Computed values

Hf$_{3}$S$_{5}$Te (P31m), two-dimensional crystal, 1 layer by r2SCAN+D3(BJ) -> calculated smallest valence-to-conduction band gap at the same k-point 1.747 eV
ordered In$_{0.4}$Al$_{0.6}$P$_{0.4}$As$_{0.6}$(100) (Imm2), 8.1 Å film by PBEsol -> calculated smallest valence-to-conduction band gap at the same k-point 1.262 eV
copper germanium sulfide (Cmc2$_{1}$) by HISS -> calculated smallest valence-to-conduction band gap at the same k-point 2.168 eV, harmonic mean of the directional hole effective masses 0.487 mₑ [measured: Cu2GeS3 (Cc): band gap = 1.59 eV (exciton photoluminescence)]
ordered Rb$_{0.5}$K$_{0.5}$Br$_{0.5}$I$_{0.5}$ (P4/mmm) by PBEsol -> calculated smallest valence-to-conduction band gap at the same k-point 3.989 eV